Calculated properties

r2SCAN+rVV10 gives NaCl-type mercury polonide a V/N of 29.8 Å³/atom. In experiments on it, the volume is 30.52 Å³/atom (diffraction).
r2SCAN meta-GGA predicts that Ni9AlGe2 (P4/mmm) has a log-log slope of magnetic moment versus volume of 1.24 and a modulus of hydrostatic compression of 210 GPa.
r2SCAN+U+rVV10 predicts that KMoH2Cl8 (P-1) has a V/N of 25.6 Å³/atom.
r2SCAN meta-GGA gives CsLa(CO3)2 (C2/c, no. 15) an average net Bader charge per Cs atom of 0.90 e, an average net Bader charge per La atom of 2.32 e, an average net Bader charge per C atom of 2.35 e and an average net Bader charge per O atom of -1.32 e.